formula  symmetry  system  functional  remark  result  measured
Bi2CoSe4  No. 166  -  PET-OMat-S (machine-learned potential)  doubtful: it includes the strain energy of another functional's geometry  E_f -0.20 eV per atom  -
Mo2Se3Te  P-3m1  neutral Te vacancy, 36-atom cell, from the pure elements  PET-OMat-S+D3(BJ) (machine-learned potential)  -  energy of formation 2.53 eV  -
LuLaO3  No. 156  -  PBE  doubtful: the cell is unstable against strain in DFT  elastic modulus C11 205.4 GPa; elastic modulus C12 141.2 GPa; elastic modulus C13 77.25 GPa; elastic modulus C33 141.6 GPa; elastic modulus C44 62.25 GPa  -
Al5GaN6  No. 157  (10-10) slab, 4.7 Å thick film  PBE  -  surface energy per unit area 2.28 J m⁻²  -
Sc2AlN3  C2/m  neutral N vacancy (next to 6 Sc), 36-atom cell, from the pure elements  LDA  doubtful  energy of formation 4.38 eV  -
C  No. 227  (111) slab, H-terminated 6.2 Å slab  LDA  -  conduction band minimum below the vacuum level 1.13 eV  -
ZrTe2  No. 164  two-dimensional crystal, number of layers: 2  optB88-vdW  -  N(E) within ~0.2 eV of E_F 0.314 states/eV per atom  -
Ta2MgO6  No. 136  -  HSE06@PBE  -  calculated band gap 4.77 eV  optical gap 4.28 eV (at an unstated temperature, from the absorption edge in transmission, on a single crystal)
AuNi  No. 12  (001) slab, 8.6 Å thick film  vdW-DF-C09  -  calculated band gap 0.00 eV  -
NbHfCN  No. 160  neutral vacancy on the niobium sublattice, supercell of 28 atoms  PW91  -  N(E) within ~0.4 eV of E_F 0.256 states/eV per atom  -
Sn5Mg2GeO8  No. 6  -  PBE  doubtful: it includes the strain energy of another functional's geometry  E_f -1.49 eV per atom  -
Al2LuLaO6  No. 146  -  vdW-DF-C09  doubtful  directionally averaged hole effective mass (harmonic mean) 0.943 m_e  -
In3P2Sb  I-4m2  (100) surface, 4.3 Å film  LDA  -  conduction band minimum below the vacuum level 3.99 eV  -
Ge4S2TeSe  No. 7  -  rev-vdW-DF2  -  mean bond length at the Se site for 3-fold coordination 2.586 Å; mean bond length at the Te site for 3-fold coordination 2.756 Å  -
BP  No. 194  two-dimensional crystal, 1 ML  HSE06  -  VBM depth below vacuum 5.43 eV  -
hcp Sc  -  titanium at a substitutional site, substituted fraction x = 1/36  PBEsol  -  substitution energy E_sub 0.32 eV  -
SnGeSi  C2/m  -  PBE  -  mean atomic volume 26.5 Å^3/atom  -
Ba2NbSnO6  P4/mmm  -  PBEsol  doubtful  N(E) within ~0.4 eV of E_F 0.202 states/eV per atom  -
GaSe  -  neutral vacancy on the selenium sublattice in a sheet, supercell of 36 atoms at an in-plane biaxial strain of -0.8%  PBEsol  -  VBM depth below vacuum 5.57 eV  -
Sn4Ni3  No. 12  -  r2SCAN  -  E_f -0.18 eV per atom  formation enthalpy -168 kJ/mol
wolframite-type ScNbO4  P2/c  (001) surface, 10.1 Å film  r2SCAN  -  surface energy per unit area 1.40 J m⁻²  -
hexagonal close-packed Li  -  (0001) slab, 12.7 Å thick film  PBEsol  doubtful: it includes the strain energy of another functional's geometry  surface energy per unit area 0.54 J m⁻²  -
D022-TiGa3  I4/mmm  -  PBE  -  N(E) within ~0.2 eV of E_F 0.373 states/eV per atom; average band velocity magnitude at E_F 5.409 10⁵ m/s  -
Mn2Cu4SiGeS8  No. 6  -  r2SCAN  doubtful  electron effective mass m* 1.16 m_e  -